Simulation summary

GePb2Te3 (P-3m1, no. 164), at 2 GPa
functional: HSE06
calculated smallest direct gap: 0.927 eV

HfSiO4 (P-421m)
functional: r²SCAN
volume: 10.1 Å³/atom
experiment: HfSiO4 (I41/amd): volume = 10.73 Å³/atom (diffraction)

WRu4Al3 (I4/mmm, no. 139), -1.5% uniaxial strain along [100]
functional: GGA-PBEsol
remark: without LO-TO splitting
highest zone-center phonon frequency: 373 cm-1

Al3Ru2 (P-3m1, no. 164)
functional: TM
volume: 15.3 Å³/atom

In2Al3AsBi4 (R3m)
functional: r2SCAN+SOC
calculated band gap: 0.00 eV

CrAl (Pm-3m, no. 221)
functional: HSEsol
remark: not the ground state
volume: 13.7 Å³/atom

Fr2CuAgO4 (Amm2, no. 38), +2% uniaxial strain along [100]
functional: r²SCAN
energy relative to the unstrained cell: 3.812 meV/atom
uniaxial stress, positive in tension: 2.501 GPa

MgCa2F6 (P-31m, no. 162), +3% uniaxial strain along [0001]
functional: r²SCAN
lattice constant a: 5.575 Å
lattice constant c: 4.537 Å
density: 2.970 g/cm³
mean distance to the nearest neighbour: 2.086 Å
shortest distance from F to its first shell of neighbours: 2.038 Å
longest distance from F to its first shell of neighbours: 2.258 Å